Computed values

When ZrMoN (space group P4/mmm, tetragonal) is calculated with r2SCAN meta-GGA, the formation energy is -1.3 eV per atom.

When MoGeBi (space group P2/c, monoclinic) is calculated with r2SCAN+rVV10, the magnetic moment is 0.0 μB per atom.

When ZrRu2O6 (space group P4_2/mnm, tetragonal) is calculated with r2SCAN meta-GGA, the highest magnetic moment on any atom is 1.00 Bohr magnetons, the magnetic polarization J is 0.00 T and the E(lowest non-FM order) − E(FM) is -163 meV per magnetic atom.

When TiGeO4 (space group Cmmm, orthorhombic) is calculated with HSE06 hybrid DFT, the calculated smallest direct band-gap energy Eg,dir is 2.90 eV.

We ran r2SCAN+rVV10 on Cd2Al4SnGeAs8 (space group P-42m, tetragonal) and found that its magnetic moment is 0.0 μB per atom.

We ran r2SCAN meta-GGA on the (0001) surface of MgScHfTiO6 (space group R3) (remark: may be polar) and found that its surface formation energy is 1.4 J/m^2.

We ran AFQMC on the volume (with the RPA's size correction) on Mg2BeSi3N6 (space group P1, triclinic) and found that its volume from auxiliary-field quantum Monte Carlo is 9.84 Å³/atom, its ΔV/V (AFQMC − DFT) is 0.6 % and its auxiliary-field QMC bulk modulus B is 201 GPa.

When Ni2SnRuO6 (space group Pmn21) is calculated with r2SCAN+U+rVV10, the formation energy is -1.4 eV per atom.

We ran optB86b-vdW on Ra5Pb2Te4 (space group R-3m, rhombohedral) and found that its volumetric mass density is 6.99 g/cm³, its formation energy ΔEcp relative to the most competing phases is 8 meV per atom and its DOS at the Fermi level is 0.08 per eV per atom.

When Sr7Al2Ti4V2As2O17 (space group I4/mmm) is calculated with r2SCAN meta-GGA, the formation energy is -3.0 eV per atom.

When Rh3V2O10 (space group P21/c) is calculated with r2SCAN meta-GGA, the volumetric mass density is 4.93 g/cm³, the formation energy ΔEcp relative to the most competing phases is 81 meV per atom, the cohesive energy of the solid is 5.20 eV per atom and the DOS at the Fermi level is 0.05 per eV per atom.

We ran r2SCAN meta-GGA on Ti2Co3Si (space group P6_3/mmc, hexagonal) (remark: the magnetic order is undecided) and found that its magnetic moment is 0.0 μB per atom.

When RbBeSb (space group P4/nmm, tetragonal) is calculated with r2SCAN meta-GGA, the calculated smallest direct band-gap energy Eg,dir is 0.24 eV.

When CaTi2Te5 (space group P2/c, monoclinic) is calculated with r2SCAN meta-GGA, the volume is 32 Å³/atom.

We ran DFT (PBEsol) on Ba3Nb2Mo2O12 (space group Ama2) and found that its volume is 13 Å³/atom.

When the ZnIn2As2Te (110) surface (space group Cc, monoclinic) is calculated with r2SCAN meta-GGA, the surface formation energy is 0.5 J/m^2.

When CoWO3(SeO4) (space group P2_1, monoclinic) is calculated with r2SCAN+U+rVV10, the highest magnetic moment on any atom is 2.54 Bohr magnetons, the magnetic polarization J is 0.00 T and the E(lowest non-FM order) − E(FM) is -14 meV per magnetic atom.

When Cs2Mn2SnGeF6 (space group C222_1, orthorhombic) is calculated with r2SCANh, the formation energy is -2.3 eV per atom.

We ran r2SCANh on SiB5C (space group Cm, monoclinic) and found that its calculated bandgap is 3.0 eV.

We ran r2SCAN meta-GGA on the (0001) surface of Zr5Pb3Si (space group P63/mcm) and found that its WF is 3.5 eV.

We ran r2SCAN meta-GGA on Ca4SnO5 (space group P21/m) and found that its calculated bandgap is 2.6 eV.

We ran r2SCAN meta-GGA on KCdAs (space group Pnma) and found that its magnetic moment is 0.0 μB per atom.

We ran DD-r2SCANH with spin-orbit coupling on InSe (space group C2/m, monoclinic) and found that its calculated bandgap is 2.4 eV. When InSe (R3m) is measured, the band gap is 1.26 eV (300 K, Photoluminescence).

When Mo2ReC3 (space group P-62m, hexagonal) is calculated with r2SCAN meta-GGA, the magnetic moment is 0.0 μB per atom.

We ran r2SCAN+rVV10 on CuCoIn2Se5 (space group P1, triclinic) and found that its volume is 23 Å³/atom.

We ran r2SCAN meta-GGA on MnCoGe2 (space group P6/mmm) and found that its volumetric mass density is 7.53 g/cm³, its formation energy ΔEcp relative to the most competing phases is 117 meV per atom, its cohesive energy of the solid is 3.99 eV per atom and its DOS at the Fermi level is 0.35 per eV per atom.

When Y3CuO5 (space group C2/m, monoclinic) is calculated with r2SCAN meta-GGA, the calculated smallest direct band-gap energy Eg,dir is 2.83 eV.

We ran r2SCAN+U+rVV10 on BiNiO3 (space group P-1) and found that its volume is 12 Å³/atom.

We ran r2SCAN+DMFT at 600 K on Mo2Si2O7 (space group Fdd2, orthorhombic) and found that its share of the density of states projected onto magnetic ions at the poorer gap edge in dynamical mean-field theory (0 if there is no gap or a wide band sets it) is 84 %.

We ran r2SCAN meta-GGA on CaZr3P4 (space group R-3m, rhombohedral) and found that its formation energy is -1.5 eV per atom.

We ran r2SCAN+rVV10 on RuSi2As4 (space group Pbca, orthorhombic) (nonmagnetic calculation) and found that its formation energy is -0.2 eV per atom.

When Y3B (space group Cmcm, orthorhombic) is calculated with r2SCAN meta-GGA, the volume is 26 Å³/atom.